r2SCANh predicts that Mo₆LiK₃Se₈ in P-1 has a ΔH_f of -0.93 eV/atom. r²SCAN predicts that SnPbCa₂Si₂O₁₀ in P-1 has a bulk modulus of 117 GPa. HSE gives CdZnO2 in Pna21 a magnetic moment of 0.00 μ_B/atom. r²SCAN gives Mn2Rh4GaBi2 in Cmcm (remark: the magnetic order is undecided) an energy change from FM to the most stable non-FM ordering of 2 meV per magnetic atom. HSE gives SnCa₄As₄ in P-42₁c a calculated electronic band gap of 1.33 eV. r²SCAN gives Hf₈O₁₅F₂ in C2/c a magnetic moment of 0.00 μ_B/atom. In the lab, Fe23B6 (Fm-3m) shows a volume of 10.74 Å³/atom (diffraction). r²SCAN predicts that Cr23C6-type Fe₂₃B₆ has an atomic volume of 10.5 Å^3/atom. r2SCAN+rVV10 predicts that In₂ZnAs₂Te in P3m1 has an atomic volume of 28.2 Å^3/atom. the study of adsorption in HSE06 (starting from r2SCAN's structures) predicts that the (101) surface of NbNaN₂ in I-42d has a hydrogen adsorption energy calculated with the HSE06 hybrid functional of -2.21 eV. r2SCAN+D4 gives Sb9Te4 in R-3m a bulk modulus of 37 GPa. HSE gives Cd5Sn3Ge2N10 in I-4 a calculated band gap with SOC of 1.07 eV. GGA-PBEsol gives TaNi₂Si in P6₃/mmc a calculated density of 10.75 g/cm^3, a signed distance to the hull of all other phases (positive above) of 84 meV/atom and a density of states at the Fermi energy of 0.69 per eV per atom. r²SCAN gives the (02-21) surface of Pd₃Ni in P-3m1 a surface energy γ of 1.56 J/m2. r²SCAN gives PaCa₂N₃ in C2/c a magnetic moment of 0.00 μ_B/atom. r²SCAN predicts that SnIrFe in F-43m has a calculated density of 10.97 g/cm^3, a signed distance to the hull of all other phases (positive above) of 112 meV/atom, a cohesive energy of the solid of 5.14 eV/atom and a density of states at the Fermi energy of 0.24 per eV per atom. r²SCAN gives the (210) surface of AlInI₃ in P2₁/c a surface energy γ of 0.07 J/m2. HSE gives LiMg2AlF8 in P-421m a calculated smallest direct gap of 8.74 eV. G0W0@r2SCAN (with r2SCAN's spin-orbit coupling added) gives dibarium titanate in P2₁/c a calculated lowest direct energy gap at the G0W0 level including spin–orbit interaction of 6.52 eV and a calculated ΔE_g (direct minus fundamental, SOC-corrected G0W0) of 0.11 eV. r2SCAN+rVV10 predicts that Y₃Ge₄ in Cmcm has a shear modulus of 56 GPa and an elastic modulus of 137 GPa. GGA-PBEsol gives LuTiNb26V26C54 in P-3m1 a magnetic moment of 0.00 μ_B/atom. r²SCAN predicts that Ir16Be8Al8H in Fmm2 (no spin) has a calculated density of 14.30 g/cm^3, a cohesive energy of the solid of 6.12 eV/atom and a density of states at the Fermi energy of 0.187 per eV per atom. r²SCAN predicts that Cu2SiSe2S in Cc has a magnetic moment of 0.00 μ_B/atom. r²SCAN gives the (100) surface of RuPSe in P2₁/c a VBM depth below vacuum of 5.50 eV. r²SCAN gives the (101) surface of NiScSi in Pnma (NM calculation) a work function Φ of 3.34 eV.